DFT results

PET-OMAD-S (machine-learned potential) run on Ti2WAl (Fm-3m) finished: cell volume per atom = 15.5 A^3/atom
PBEsol run on GaAl3P2As2 (Amm2) finished: cell volume per atom = 21.6 A^3/atom
PBEsol run on Pt7Ag6 (R-3m) finished: cell volume per atom = 16.6 A^3/atom
r2SCAN run on La2Ir2Au (P2/m) finished: cell volume per atom = 23.6 A^3/atom
r2SCAN run on BaCa2MgSi2O8 (P-3) finished: cell volume per atom = 12.4 A^3/atom [measured: volume 12.38 Å³/atom (diffraction)]
PET-MAD-S 1.6 (machine-learned potential) run on ZrAsS (Immm) finished: cell volume per atom = 19.5 A^3/atom
r2SCAN run on Hf2Zr6SiCN4 (C2) finished: cell volume per atom = 15.1 A^3/atom
PET-OMat-S (machine-learned potential) run on Rb2PBr5 (I4mm) finished: cell volume per atom = 38.2 A^3/atom